How well do first-principles methods describe TbPtGa (Pnma)?

Volume
- calculated, DFT-r2SCAN: 19.47 Å³/atom
- lab: 19.24 Å³/atom (diffraction)